{"compound": "BaGeP2", "space_group": "I-42d", "method": "PBEsol", "calculated band gap [eV]": 0.36}
{"compound": "Pb2SeTe", "space_group": "I41/amd", "system": "(100) surface, 15.7 Å film", "method": "HSE06", "calculated band gap [eV]": 1.02, "observed": "bulk PbSe0.5Te0.5 (alloy, Fm-3m): band gap = 0.3 eV (300 K, optical gap)"}